strontium lead tungsten oxide (SrPbWO6) (space group No. 149) by HISS => calculated smallest direct gap 3.533 eV
Co2NiRu5 (space group I4/mmm) by r2SCAN => density of states within about 0.2 eV of the Fermi level 1.165 states/eV per atom, spin polarisation near the Fermi level -3.85 %, largest spin moment on one atom 1.619 μB
Ga5P4Sb (space group R3m) by PET-MAD-S 1.6 (machine-learned potential) => volume 21.8 Å³/atom
rubidium tin bromide (space group No. 167) by LDA => formation energy -1.56 eV/atom
Ba2Sr2P2O (space group No. 139), (001)-plane biaxial strain: -1% by SevenNet-0+D3(BJ) (machine-learned potential) => energy relative to the unstrained cell 1.807 meV/atom, mean in-plane stress, positive in tension -1.067 GPa
MgRhZnGa intermetallic (space group No. 216) by HSE06 => density of states within about 0.2 eV of the Fermi level 0.304 states/eV per atom, mean Fermi velocity 10.30 10⁵ m/s, elastic constant C11 114.7 GPa, elastic constant C12 119.9 GPa, elastic constant C44 70.20 GPa
Co4Ni4AsP3 (space group I4mm) by r2SCAN-L => density of states within about 0.4 eV of the Fermi level 0.395 states/eV per atom
NaSrSeCl (space group No. 160) by r2SCAN => lattice constant a 4.379 Å, lattice constant c 20.27 Å, density 3.329 g/cm³, mean distance to the nearest neighbour 2.980 Å
Hf3PbO8 (space group Immm) by SCAN+rVV10 => volume 12.7 Å³/atom
beryllium mercury zinc sulfide (BeHgZn2S4) (space group No. 160) by r2SCAN => volume 19.7 Å³/atom
CaTl2I4 (space group C2/m), -3.6% uniaxial strain along [010], other dimensions held by HISS => calculated band gap 3.19 eV
lead(II) bromide (space group No. 136) by HSE06 => volume 38.9 Å³/atom; vs lab value: PbBr2 (Pnma): volume = 30.32 Å³/atom (diffraction)
barium strontium copper oxide (BaSrCu4O4) (space group No. 119) by PBEsol => static dielectric constant 20.2
titanium vanadium nitride (TiVN) (space group No. 129) by optB86b-vdW => formation energy -1.35 eV/atom
gold tin arsenide (AuSnAs) (space group No. 156) by LDA (remark: doubtful) => mean Fermi velocity 9.929 10⁵ m/s
ZrGaCd2 intermetallic (space group No. 139) by PBEsol (remark: without LO-TO splitting) => highest zone-center phonon frequency 191 cm-1
Ta2NbW5 (space group P-4m2) by rev-vdW-DF2 => formation energy -0.08 eV/atom
rhombohedral bismuth(III) selenide (space group No. 166), uniaxial strain ∥ [0001]: -4.5% by HSEsol => calculated smallest direct gap 0.467 eV; vs lab value: unstrained Bi2Se3 (rhombohedral, R-3m): band gap = 0.3 eV (single crystal)
BaIrRhO6 (space group P312), +1% uniaxial strain along [0001] by PBEsol+DMFT => largest lasting moment of a d shell in the paramagnet 0.000 μB, largest instantaneous moment of a d shell 1.275 μB, mass enhancement of the quasiparticles 1.012
MoAl5 intermetallic (space group No. 167) by r2SCAN => lattice constant a 4.901 Å, lattice constant c 26.23 Å, density 4.216 g/cm³, mean distance to the nearest neighbour 2.713 Å; vs lab value: a = 4.951, c = 26.23 Å (diffraction); MoAl5 (phase not stated): density = 3.981 g/cm³ (X-ray)
ordered Mg0.5Zn0.5O (space group No. 31), (001)-plane biaxial strain: +0.8% by r2SCAN+D4 => volume 12.3 Å³/atom
Zn3Y6Al2In (space group Immm) by PET-OMat-S (machine-learned potential) => lowest optical phonon at the zone centre (negative if imaginary) 50.44 cm⁻¹
hafnium zirconium nickel antimonide (Hf2ZrNi4Sb4) (space group No. 121) by PBEsol => elastic constant C33 216.9 GPa, elastic constant C44 64.27 GPa, Poisson's ratio (Hill average) 0.263, longitudinal speed of sound in a polycrystal 4.882 km/s, transverse speed of sound in a polycrystal 2.767 km/s, elastic Debye temperature 340.2 K
RuRhGa2 (space group P4/mmm) by vdW-DF3-opt1 => density of states within about 0.2 eV of the Fermi level 0.367 states/eV per atom, mean Fermi velocity 5.956 10⁵ m/s